Computed values

HfZrO4 in Pmmn, (100) surface, 5.4 Å film by DFT (PBEsol) => CBM depth below vacuum 2.17 eV
rhombohedral ScZnAlO4 in R3m by DFT (PBE) => electron band mass 0.43 m0
monoclinic copper germanium selenide in Cc, (0 1 0) surface plane, film 17.6 angstroms in thickness by r2SCAN meta-GGA => CBM depth below vacuum 4.78 eV
rhombohedral RbLaS2 in R-3m, Lu on the La site, substitution level 1/7 by HSE06+D3(BJ) => computed largest gap near EF 3.531 eV, computed energy gap between occupied and unoccupied states 3.531 eV [observed: RbLaS2 (R-3m): band gap 3.84 eV (doped, band edge in photoluminescence excitation)]
RbC2N3 in Pbcm, (100) surface, 8.6 Å film by DFT (PBEsol) => IP 6.26 eV
InGaAl2O6 in R3 by PBE+D3(BJ) => electron band mass 0.28 m0
hexagonal Ba3NBi in P63/mmc, (10-10) surface plane, film 13.5 angstroms in thickness by DFT (PBE) => IP 3.05 eV
KCo2In9 in P6/mmm by DFT (PBE) => unit-cell parameter a 8.871 Å, unit cell dimension c 4.290 Å [observed: a = 8.791, c = 4.236 Å (293 K, diffraction)]
cubic Ga4P3N in P-43m by WC (remark: doubtful) => electronic density of states near the Fermi level (within about 0.4 eV) 0.042 states/eV per atom
rhombohedral yttrium orthoaluminate in R-3c, (11-20) surface plane, film 10.6 angstroms in thickness by SCAN => IP 6.77 eV
cuprite-type Ag2O in Pn-3m, neutral Ag vacancy, 48-atom cell, O-rich by DFT (PBEsol) => ΔEf 0.61 eV
orthorhombic ZrTiSi2 in Pmn21, Al on the Si site (next to 2 Si, 3 Ti and 4 Zr), substitution level 1/16 by r2SCAN meta-GGA => ΔE_sub 0.80 eV
C16 Zr2Rh, (1 0 1) surface plane, film 10.5 angstroms in thickness by WC => WF 3.23 eV
HfO2 in P42/nmc, (100) surface, 5.3 Å film by HSE06@PBE => computed band gap Eg 4.21 eV [observed: bulk HfO2 (phase not stated): band gap 5.55 eV]
tetragonal Y2Ti2GeSi in P4mm, neutral Si vacancy defect, 24-site supercell, all Δμ = 0 relative to the elemental phases by rSCAN (remark: doubtful: it includes the strain energy of another functional's geometry) => ΔEf 3.39 eV
cristobalite-type boron phosphate, Cd on the B site, substitution level 1/5 by mBJ => cell spin magnetic moment 1 Bohr magnetons, largest on-site spin moment 0.159 Bohr magnetons
rhodium metal, film, in (111) orientation,, ~11 Å thick, outermost Rh replaced by Au by DFT (PBEsol) => WF 5.29 eV
monoclinic SiGe4C7 in Cm by DFT (PBEsol) => electronic density of states near the Fermi level (within about 0.4 eV) 0.157 states/eV per atom
In2GaN3 in P3m1, neutral N vacancy (site 3 of 6), 36-atom cell, from the pure elements by rSCAN (remark: doubtful: it includes the strain energy of another functional's geometry) => ΔEf 2.65 eV
LaIrSi3 in I4mm, (100) surface, 6.4 Å film by r2SCAN meta-GGA (remark: doubtful: it includes the strain energy of another functional's geometry) => surface energy γ 1.32 J m⁻²
AgAu2 in Immm, (010) surface, 4.1 Å film by WC => WF 5.09 eV
orthorhombic Li9Bi2Sb in Immm, (0 0 1) surface plane, film 7.0 angstroms in thickness by optB88-vdW => CBM depth below vacuum 3.88 eV
hexagonal AuAg3 in P63/mmc, Ni on the Au site, substitution level 1/6 by DFT (PBEsol) (remark: doubtful) => electronic density of states near the Fermi level (within about 0.4 eV) 0.302 states/eV per atom
Cd3SSeTe in P3m1, neutral S vacancy, 24-atom cell by r2SCAN meta-GGA => mean outward NN displacement Δr around the defect -0.216 Å, greatest distance moved by any host atom 0.960 Å
orthorhombic zirconium titanate in Pmc21, (1 1 0) surface plane, film 3.6 angstroms in thickness by rigid-ion Morse (force field) => surface energy γ 0.76 J m⁻²
TiSnSe4 in C2/m by PBE+D3(BJ) => average interlayer distance d 5.794 Å
Hf4CN2 in I4/mmm, (100) surface, 8.9 Å film by r2SCAN meta-GGA => electronic density of states near the Fermi level (within about 0.2 eV) 0.365 states/eV per atom
orthorhombic GaTeCl in Pnnm, 2D form, 1 ML by PET-OMat-S+D3(BJ) (machine-learned potential) => energy of cleavage 0.25 J m⁻²
orthorhombic MgCdZn2O4 in Amm2 by MACE-MPA-0 (machine-learned potential) => E_f -1.72 eV per atom
trigonal GaAlN2 in P3m1, (11-20) surface plane, film 6.3 angstroms in thickness by HSE06@PBE => IP 6.73 eV
1T-PtSe2 in P-3m1, neutral F interstitial, 27-atom cell by PBE+D3(BJ) => electronic density of states near the Fermi level (within about 0.4 eV) 0.234 states/eV per atom
GaAlSbBi in P3m1, Zn substituting for Ga, under +0.75% of biaxial strain in the (0001) plane (on the ordered crystal's own axes), 1 in 9 by PBE+D3 (remark: doubtful: it includes the strain energy of another functional's geometry) => ΔE_sub 0.38 eV